Simulation summary

YNbO₄ (P2₁/c), +2.4% uniaxial strain along [001]; PBE0@PBE; theoretical direct band gap: 4.649 eV; vs measured: unstrained YNbO4 (monoclinic fergusonite, C2/c): band gap 4.55 eV (powder, UV-vis diffuse reflectance)
ordered Cd₀.₅Mg₀.₅S₀.₅Se₀.₅ (P3m1); GW (G₀W₀@PBE); theoretical direct band gap: 2.741 eV
Pb₂CdF₆ (I4/mmm), on the lattice of Pb2ZnF6; r2SCAN+rVV10; theoretical direct band gap: 3.982 eV
rock-salt CaSe (Fm-3m); GW (G₀W₀@PBE); theoretical direct band gap: 4.582 eV; vs measured: smallest direct gap 4.9 eV
CuInP2Se6 (P-31c), +1.5% biaxial strain in the (0001) plane; optB88-vdW (remark: doubtful: the gap is so narrow that the bands may be crossed or inverted); theoretical direct band gap: 0.040 eV
LuAgPF (R3m); HSE06@PBE; theoretical direct band gap: 1.559 eV
LiBSiSe₄ (I4̄); PBE0@PBE; theoretical direct band gap: 4.118 eV
Ag₂BiGaO₄ (P3̄m1); LDA; theoretical direct band gap: 1.625 eV
CdCO₃ (R3̄c), on the lattice of FeCO3; LDA; theoretical direct band gap: 4.342 eV
ordered Ba₀.₅Ca₀.₅TiO₃ (P4/mmm), +3% biaxial strain in the (110) plane; r2SCAN; theoretical direct band gap: 2.233 eV
InGaO3 (R-3), +1.6% biaxial strain in the (0001) plane, other dimensions held; HSE06@PBE; theoretical direct band gap: 3.201 eV; vs measured: unstrained InGaO3 (β-Ga2O3 type, C2/m): band gap 3.3 eV (approximate)
double perovskite ScPb₂SbO₆; HSE06; theoretical direct band gap: 4.054 eV
RbLuSe₂ (R3̄m), +6.75% shear strain between [11-20] and [1-100]; HSE06@PBE; theoretical direct band gap: 3.227 eV
GeSi₂O₆ (C2), +2% uniaxial strain along [001]; GW (G₀W₀@PBEsol); theoretical direct band gap: 7.853 eV
ordered TiSi₀.₅Ge₀.₅N₂O (P1), +1% biaxial strain in the (001) plane; PBE0; theoretical direct band gap: 4.538 eV
MgZnSnSe₄ (I4̄), +0.75% shear strain between [001] and [100]; PBEsol; theoretical direct band gap: 1.188 eV
YSc2InN4 (I-4m2); r2SCAN; theoretical direct band gap: 1.162 eV
ZrOS (P213); PBEsol; theoretical direct band gap: 3.034 eV
NaNbWO6 (Imma); HSE06@PBE; theoretical direct band gap: 4.698 eV
NASICON-type CaTi₄P₆O₂₄, +2.25% uniaxial strain along [0001]; PBE0; theoretical direct band gap: 5.337 eV
GeSb₂Te₄, nanosheet; LAK; theoretical direct band gap: 0.631 eV
YTlBr₄ (Cmmm); HSE06@PBE; theoretical direct band gap: 3.930 eV
Ba5Cl2Br8 (P4/n); PBE; theoretical direct band gap: 4.449 eV
TiHf₂O₆ (C222); PBE; theoretical direct band gap: 4.371 eV